tetragonal Ru2LaGeP in I4mm, tetragonal, under biaxial strain of -1% in the (001) plane; DFT-PBEsol (remark: without LO-TO splitting); highest Γ-point phonon frequency 380 cm-1
trigonal GaRb2AgF6 in P-3m1, trigonal; PET-MAD-S 1.6 (machine-learned potential) (remark: without LO-TO splitting); highest Γ-point phonon frequency 503 cm-1
rhombohedral Mg2SrTeO6 in R-3, rhombohedral; r2SCAN+D4 (remark: without LO-TO splitting); highest Γ-point phonon frequency 755 cm-1
HgMg5S3Se3 in P3m1; DFT (r2SCAN) (remark: without LO-TO splitting); highest Γ-point phonon frequency 387 cm-1
rhombohedral CaAg4As2 in R-3m, rhombohedral; DFT-PBEsol (remark: without LO-TO splitting); highest Γ-point phonon frequency 180 cm-1
tetragonal Ag2BaSiSe4 in I-42m, tetragonal; DFT-PBEsol (remark: without LO-TO splitting); highest Γ-point phonon frequency 404 cm-1
CsRbGeCl4 in I4mm; DFT-PBEsol (remark: without LO-TO splitting); highest Γ-point phonon frequency 202 cm-1
BaRaCaSeO6 in F-43m, on the lattice of BaRaCaTeO6; DFT (r2SCAN) (remark: without LO-TO splitting); highest Γ-point phonon frequency 637 cm-1
tetragonal Sn2Ir2Ba in I4/mmm, tetragonal; DFT-PBEsol (remark: without LO-TO splitting); highest Γ-point phonon frequency 207 cm-1
RbNaIn2Br4 in P2/m; MACE-MPA-0 (machine-learned potential) (remark: without LO-TO splitting); highest Γ-point phonon frequency 109 cm-1
orthorhombic Al2Ti in Cmmm, orthorhombic, under biaxial strain of -3% in the (100) plane; DFT-PBEsol (remark: without LO-TO splitting); highest Γ-point phonon frequency 390 cm-1
orthorhombic AgCu in Pmmn, orthorhombic; DFT (LDA) (remark: without LO-TO splitting); highest Γ-point phonon frequency 235 cm-1
monoclinic Al2Cu3Ag2 in C2/m, monoclinic, -1% uniaxial deformation along [001]; PET-MAD-S 1.6 (machine-learned potential) (remark: without LO-TO splitting); highest Γ-point phonon frequency 289 cm-1
Mg2Y2CuAu3 in I4mm; DFT-PBEsol (remark: without LO-TO splitting); highest Γ-point phonon frequency 243 cm-1
tetragonal AlIn4N5 in I-4m2, tetragonal; DFT-PBEsol (remark: without LO-TO splitting); highest Γ-point phonon frequency 637 cm-1
TiNi martensite, -2% uniaxial deformation along [100]; PET-OMAD-S (machine-learned potential) (remark: without LO-TO splitting); highest Γ-point phonon frequency 259 cm-1
orthorhombic Au2RbPSe4 in I222, orthorhombic; MACE-MPA-0 (machine-learned potential) (remark: without LO-TO splitting); highest Γ-point phonon frequency 349 cm-1
trigonal ZnCdMg2S4 in P3m1, trigonal; DFT (r2SCAN) (remark: without LO-TO splitting); highest Γ-point phonon frequency 399 cm-1
Zn3HgS3Te in Pmm2, on the lattice of Cd3HgS3Te; PET-MAD-S 1.6 (machine-learned potential) (remark: without LO-TO splitting); highest Γ-point phonon frequency 240 cm-1
tetragonal Cd3Mg2Se5 in I-4m2, tetragonal, +1% biaxial strain in (001), no Poisson relaxation; DFT (r2SCAN) (remark: without LO-TO splitting); highest Γ-point phonon frequency 308 cm-1
Y6C3Se2S in C2/m, +1.5% biaxial strain in the (001) plane; PET-MAD-S 1.6 (machine-learned potential) (remark: without LO-TO splitting); highest Γ-point phonon frequency 448 cm-1
wurtzite cadmium sulfide, -0.75% uniaxial deformation along [1-100]; hybrid DFT (HSE06) (remark: without LO-TO splitting); highest Γ-point phonon frequency 297 cm-1 [expt.: CdS (F-43m): highest zone-centre phonon 246 cm⁻¹ (film, 4.1 nm, 100 K, in situ resonant Raman)]
rhombohedral ZnK2RbCsSb2 in R3m, rhombohedral, using the CsRbK2ZnAs2 cell parameters; DFT (r2SCAN) (remark: without LO-TO splitting); highest Γ-point phonon frequency 326 cm-1
rhombohedral Hg2Cd3S5 in R3m, rhombohedral, -2% uniaxial deformation along [0001]; DFT (r2SCAN) (remark: without LO-TO splitting); highest Γ-point phonon frequency 295 cm-1
tetragonal AlGa2InSb4 in P-42m, tetragonal, under biaxial strain of +2% in the (001) plane; DFT (r2SCAN) (remark: without LO-TO splitting); highest Γ-point phonon frequency 299 cm-1
BaPdCdGa in R3m, -2% uniaxial strain along [0001]; DFT (r2SCAN) (remark: without LO-TO splitting); highest Γ-point phonon frequency 162 cm-1
rhombohedral B5PAsSb3 in R3m, rhombohedral, under biaxial strain of +1.5% in the (10-10) plane; DFT-PBEsol (remark: without LO-TO splitting); highest Γ-point phonon frequency 726 cm-1
monoclinic MgV2O6 (magnesium metavanadate) in C2/m, monoclinic; DFT-PBEsol (remark: without LO-TO splitting); highest Γ-point phonon frequency 1002 cm-1 [expt.: highest zone-centre phonon 925 cm⁻¹ (powder, Raman)]
hexagonal SnZr6Zn in P-6m2, hexagonal; PET-OMAD-S (machine-learned potential) (remark: without LO-TO splitting); highest Γ-point phonon frequency 210 cm-1
hexagonal GaTi4GeN2 in P-6m2, hexagonal; PET-OMat-S (machine-learned potential) (remark: without LO-TO splitting); highest Γ-point phonon frequency 586 cm-1
GaAl6P2As5 in R3m; DFT-PBEsol (remark: without LO-TO splitting); highest Γ-point phonon frequency 440 cm-1
Rb2LiBi in Cmcm; DFT (r2SCAN) (remark: without LO-TO splitting); highest Γ-point phonon frequency 412 cm-1